Calculated properties

DD-r2SCANH with spin-orbit coupling predicts that orthorhombic Y2Se2S (Cmcm) has a calculated band gap of 1.54 eV.
r2SCAN+rVV10 gives RbNaSeO3 (P-3m1) a calculated band gap of 4.59 eV.
DFT (r2SCAN) predicts that rhombohedral HgSiF6 (R-3m) has a calculated band gap of 2.57 eV.
DFT (PBE) gives hexagonal Mo3Zr3P2S (P-62m) a calculated band gap of 0.00 eV.
hybrid DFT (HSE06) predicts that cubic ordered Cs0.5Rb0.5CaF3 (Fm-3m) has a calculated band gap of 9.03 eV.
DFT (r2SCAN) predicts that orthorhombic ThAl2CaO6 (Pmc21) has a calculated band gap of 5.08 eV.
hybrid DFT (HSE06) predicts that monoclinic NbCsO3 (P21/c) has a calculated band gap of 5.06 eV.
hybrid DFT (HSE06) predicts that monoclinic PtGeP (P21/c) has a calculated band gap of 0.14 eV.
GW (G0W0@r2SCAN) gives monoclinic NbCs2O3F (Cm) a calculated band gap of 4.41 eV.
GW (G0W0@r2SCAN) gives tetragonal BaLi2GeSe4 (I-42m) a calculated band gap of 3.03 eV. Experiment gives it a band gap of 2.4 eV (tetragonal).
hybrid DFT (HSE06) gives rhombohedral AlGaO3 (R3c) a calculated band gap of 5.92 eV. As measured, AlGaO3 (alloy, R-3c) has a band gap of 6.45 eV (film, XPS energy-loss onset).
hybrid DFT (HSE06) predicts that CuHgSI (Pna21) has a calculated band gap of 1.76 eV.
hybrid DFT (HSE06) gives triclinic KPt5C11N11 (P1) a calculated band gap of 3.96 eV.
hybrid DFT (HSE06) gives Ba2PCl (R-3m) a calculated band gap of 1.83 eV.
hybrid DFT (HSE06) predicts that BaAg2S2 (P-3m1) has a calculated band gap of 1.97 eV.
hybrid DFT (HSE06) predicts that tetragonal Hg2Li2S3 (I-4m2) has a calculated band gap of 1.52 eV.